Crystal, Symmetry, Case, Functional, Remark, Result, experimental value
W4S7Se, P3m1, "Ta substituting for W (site 1 of 4), 1 in 16", DFT-LDA, doubtful: it includes the strain energy of another functional's geometry, substitution energy -0.66 eV, -
AlPO₄, "P2₁, #4", -, DFT (PBEsol), -, average volume per atom 14.1 Å3/atom, AlPO4 (P3121): volume 12.89 Å³/atom (diffraction)
rutile HfO₂, -, -, TPSS, doubtful: it includes the strain energy of another functional's geometry, formation energy -3.57 eV per atom, HfO2 (phase not stated): formation enthalpy -271.1 kcal/mol (298 K)
Tl₂Ti₂AsPSe₁₀, "Cm, #8", "2D sheet, N = 2 layers", DFT-LDA, -, cleavage energy Ecl 0.26 J m⁻², -
W₄Mo₂Ir₃Ag₃, "Pm, #6", "neutral silver antisite on the iridium site (next to 2 Ag, 2 Ir, 4 Mo and 4 W), supercell size: 24 atoms, reference: pure elements", r2SCAN meta-GGA, -, E_form 2.02 eV, -
LaIrSi₃(100) surface, "I4mm, #107", thickness t = 6.4 Å, MACE-MPA-0 (machine-learned potential), -, surface formation energy 1.22 J m⁻², -
BaBiO2Cl, Cmcm, -, DFT-LDA, -, a 5.782 Å; b 12.55 Å; cell length c 5.628 Å; ρ_calc 6.728 g/cm³; mean nearest-neighbor separation 2.470 Å; shortest interatomic distance d_min 2.176 Å, "a = 5.88, b = 12.945, c = 5.677 Å (single crystal, single-crystal X-ray diffraction, on the paper's own axes)"
WAlAs(110) surface, "I4mm, #107", thickness t = 4.6 Å, DFT (PBE), -, workfunction 4.12 eV, -